First-principles data

Formula & Space group & System & experiment & Method & Volume [Å³ per atom] \\
\hline
In$_{2}$SnSe & I$\bar{4}$2d & - & - & PET-OMAD-S (machine-learned potential) & 32.4 \\
Ni$_{2}$AuGa & P4/mmm & under biaxial strain of -2.4% in the (001) plane & - & WC & 12.7 \\
TaRuCoCu & F$\bar{4}$3m & - & - & DFT (PBEsol) & 13.1 \\
potassium fluoroselenite & P2$_{1}$/m & - & - & DFT (PBEsol) & 18.3 \\
Ge$_{2}$Sn$_{3}$ & Imma & - & - & DFT (PBEsol) & 29.8 \\
Ca$_{3}$NAs & P6$_{3}$/mmc & - & Ca3NAs (Pnma): volume = 21.45 Å³/atom (diffraction) & HSE06 hybrid DFT & 22.2 \\
Y$_{3}$Cu$_{2}$Ag & P4/mmm & - & - & DFT (PBEsol) & 21.0 \\
BC8 silicon & - & - & volume = 18.26 Å³/atom (diffraction) & spline MEAM (force field) & 17.2 \\
Na$_{2}$CdSiSe$_{2}$Te$_{2}$ & C2 & - & - & r2SCAN meta-GGA & 28.4 \\
Sc$_{4}$CS$_{2}$ & Cmmm & - & - & r2SCAN meta-GGA & 18.4 \\
MgYZn$_{2}$Al & I$\bar{4}$m2 & - & - & r²SCAN+SOC & 19.5 \\
CaRh$_{2}$GaGe & I4mm & - & - & HSE06 hybrid DFT & 18.0 \\